Simulation summary

HSE06 gives the (110) face of FePt4 (I4/m, No. 87) (8.7 Å film) a theoretical band gap of 0.00 eV. r2SCAN+SOC gives the (100) face of LaPtAuSi2 (P4/nmm, No. 129) (6.5 Å film) a DOS near E_F (about ±0.2 eV) of 0.515 states/eV per atom. GGA-PBEsol gives the (100) face of RhCoP (P4/nmm, No. 129) (8.8 Å film) an E_vac − E_F of 5.03 eV. rVV10 gives Br replacing S in BSF (P2_1/m, No. 11) (1 in 16) (remark: doubtful) a substitutional energy of 2.00 eV. GGA-PBEsol predicts that Cs2RbI3 (Immm, No. 71) has a bulk modulus of 10 GPa. PBEsol+DMFT gives the (110) surface of CrTiZrN3 (I4mm) (6.5 Å film) a maximum long-time d-shell magnetic moment in the paramagnetic phase of 3.690 μ_B and a maximum short-time (τ = 0) d-shell moment of 3.826 μ_B. HSE06 gives the (010) surface of Zn2SnAs3 (Cc) (18.3 Å film) a DOS near E_F (about ±0.2 eV) of 0.374 states/eV per atom. LDA predicts that V5MnSi2 (P-4m2, No. 115) (remark: doubtful: the average over energy may be far from the value at the Fermi level itself, and can even change the other way) has a DOS near E_F (about ±0.4 eV) of 0.894 states/eV per atom. TASK predicts that the (101) face of MoFe4 (I4/mmm, No. 139) (8.4 Å film) (remark: doubtful) has a total magnetic moment per atom of 2.19 μB/atom. r²SCAN predicts that Pt substituting for Pd (next to 8 Au and 4 Pd) in Pd3Au4Bi (I4/mmm) (1 in 15) has a substitutional energy of 0.37 eV. r²SCAN predicts that BaPdGeSi2 (I4mm, No. 107) has a formation enthalpy of -0.52 eV per atom. r2SCAN+rVV10 predicts that Os substituting for Fe (10-fold site) in Fe6B2Si (Immm) (1 in 24) has a DOS near E_F (about ±0.4 eV) of 0.602 states/eV per atom, a spin polarization near the Fermi level of -34.48 %, a total magnetic moment per cell of 51.59 μ_B and a maximum site-projected spin moment of 2.596 μ_B. r²SCAN gives LaCrAs2 (R-3m, No. 166) a formation enthalpy of -1.04 eV per atom. r2SCAN+D4 predicts that the (001) face of Cu2In (Cmcm, No. 63) (10.7 Å film) has a γ_surf of 1.20 J/m2. HSE06 gives the (101) face of HfSb2 (I4/mcm, No. 140) (6.8 Å film) a DOS near E_F (about ±0.2 eV) of 0.485 states/eV per atom. HSE06 predicts that the (101) face of Ga2Te5 (I4/m, No. 87) (15.4 Å film) has a theoretical band gap of 1.49 eV. Measurements on Ga2Te5 (I4/m) find a smallest direct gap of 1.36 eV (film, optical absorption corrected for scattering). r²SCAN gives Si replacing P in dittmarite-type KH2CoPO5 (1 in 4) a total magnetic moment per cell of 13 μ_B and a maximum site-projected spin moment of 2.793 μ_B. GGA-PBEsol predicts that BaPdZnSb2 (P4/nmm, No. 129) has a bulk modulus of 67 GPa. GGA-PBEsol predicts that the (11-20) face of BaVAsO6 (P312, No. 149) (5.0 Å film) has an ionization energy of 7.75 eV. GGA-PBEsol predicts that the (0001) surface of hexagonal TbH3O3 (P63/m) (7.0 Å film) has a γ_surf of 0.60 J/m2. LDA gives P replacing S (next to 2 Mo and 1 Zr) in Zr2WMoS8 (Pmm2, No. 25) (1 in 16) a DOS near E_F (about ±0.4 eV) of 0.492 states/eV per atom. LDA predicts that the (100) face of ScZr2Co (Pnma, No. 62) (6.2 Å film) has an E_vac − E_F of 3.73 eV. GW (G0W0 from HSE06) predicts that In2Al2NAs3 (P-4m2) has a theoretical band gap of 0.58 eV. GGA-PBEsol predicts that the (100) face of Mn2Fe2Co3 (Imm2, No. 44) (3.6 Å film) (remark: doubtful) has an E_vac − E_F of 4.31 eV. r²SCAN predicts that Hf replacing Bi (site 2 of 2) in triclinic BiTaO4 (1 in 4) has a theoretical largest energy gap near the Fermi level of 3.319 eV and a theoretical energy gap between occupied and unoccupied states of 0.000 eV. Measurements on undoped BiTaO4 (P-1) find a band gap of 2.77 eV (powder, UV-visible diffuse reflectance). HSE06 gives Mg10LaPd2 (P-1, No. 2) a DOS near E_F (about ±0.4 eV) of 0.433 states/eV per atom. r²SCAN predicts that the (100) face of HfGeO4 (P-42_1m, No. 113) (11.6 Å film) has a CBM depth below vacuum of 4.06 eV. r²SCAN predicts that Ti2NbSn (Fm-3m, No. 225) has a DOS near E_F (about ±0.4 eV) of 0.725 states/eV per atom. optB86b-vdW gives the (101) face of LaCo2As2 (I4/mmm, No. 139) (7.5 Å film) a DOS near E_F (about ±0.2 eV) of 0.743 states/eV per atom and a maximum site-projected spin moment of 0.000 μ_B. HSE03 gives a neutral N monovacancy (next to 4 Ti) in TiWN2 (P3m1, No. 156) (32-atom cell) a DOS near E_F (about ±0.4 eV) of 0.471 states/eV per atom. GGA-PBEsol predicts that a neutral Cs monovacancy (next to 3 F and 3 H) in Cs3H2F (P-3m1, No. 164) (24-atom cell) (remark: doubtful: the moment doesn't fit the electron count, so bands are partly filled on this k-mesh) has a total magnetic moment per cell of 0.891 μ_B and a maximum site-projected spin moment of 0.159 μ_B. GGA-PBEsol predicts that neutral Pd on the In site in PdCu4In (F-43m, No. 216) (24-atom cell, from the pure elements) has a formation enthalpy of 0.33 eV.